DFT results

Q: What does DFT (r2SCAN) give for LiAuGe₂ (P6̄m2, #187) (remark: without LO-TO splitting)?
A: The top optical phonon is 429 cm-1.

Q: What does DFT (LDA) give for tetradymite-type Sb₂SeTe₂ (+4.5% shear strain between [1-100] and [0001]) (remark: without LO-TO splitting)?
A: The top optical phonon is 181 cm-1.
Experiment gives unstrained Sb2SeTe2 (rhombohedral tetradymite-type, R-3m) a highest zone-centre phonon of 168 cm⁻¹ (300 K, polarised micro-Raman).

Task: estimate the DFT (LDA) result for Ca₄SbTe₂Cl (I4/mmm, #139) (remark: without LO-TO splitting).
Answer: top optical phonon 201 cm-1

Q: What does vdW-DF2 give for Mg2LaZn2 (I4/mmm) (-1% biaxial strain in the (110) plane) (remark: doubtful: the differences between the cells may be largely numerical noise or rounding; without LO-TO splitting)?
A: The top optical phonon is 272 cm-1.

Task: estimate the DFT (PBEsol) result for KSnS₃ (P1̄, #2) (-3% biaxial strain in the (001) plane) (remark: without LO-TO splitting).
Answer: top optical phonon 465 cm-1

Q: What does PET-OMAD-S (machine-learned potential) give for Sc₂C₃N₆ (C2/m, #12) (remark: without LO-TO splitting)?
A: The top optical phonon is 2093 cm-1.

Q: What does DFT (r2SCAN) give for Cs2LiAlCl6 (Fm-3m) (+2.25% biaxial strain in the (111) plane, other dimensions held) (remark: without LO-TO splitting)?
A: The top optical phonon is 321 cm-1.

Task: estimate the DFT (PBEsol) result for ZnV₂O₆ (C2, #5) (+1.5% biaxial strain in the (100) plane, other dimensions held) (remark: without LO-TO splitting).
Answer: top optical phonon 986 cm-1
In the lab, unstrained ZnV2O6 (C2/m) shows a highest zone-centre phonon of 914 cm⁻¹ (powder, Raman).

Q: What does PET-MAD-S 1.6 (machine-learned potential) give for HfThCl₈ (I4̄m2, #119) (remark: without LO-TO splitting)?
A: The top optical phonon is 351 cm-1.

Q: What does PET-MAD-S 1.6 (machine-learned potential) give for ordered Cd₀.₅Hg₀.₂₅Zn₀.₂₅Se (P4̄m2, #115) (remark: without LO-TO splitting)?
A: The top optical phonon is 204 cm-1.

Task: estimate the hybrid DFT (HSE06) result for Ca₂RhCuN (P4/mmm, #123) (remark: without LO-TO splitting).
Answer: top optical phonon 782 cm-1

Task: estimate the rVV10 result for monoclinic GaTe (+3% uniaxial strain along [010]) (remark: without LO-TO splitting).
Answer: top optical phonon 258 cm-1
Experiment gives unstrained GaTe (C2/m) a highest zone-centre phonon of 284 cm⁻¹ (Raman scattering).

Q: What does DFT (r2SCAN) give for BeCd₂HgSe₄ (Pmm2, #25) (remark: without LO-TO splitting)?
A: The top optical phonon is 464 cm-1.

Task: estimate the DFT (PBEsol) result for Y₂CoZnC (P4/mmm, #123) (remark: without LO-TO splitting).
Answer: top optical phonon 799 cm-1

Q: What does PET-OMAD-S (machine-learned potential) give for Cd₂NH (R3̄m, #166) (remark: without LO-TO splitting)?
A: The top optical phonon is 714 cm-1.

Task: estimate the DFT (PBEsol) result for ordered Al₀.₈Ga₀.₂N (Immm, #71) (-1.2% biaxial strain in the (001) plane) (remark: without LO-TO splitting).
Answer: top optical phonon 781 cm-1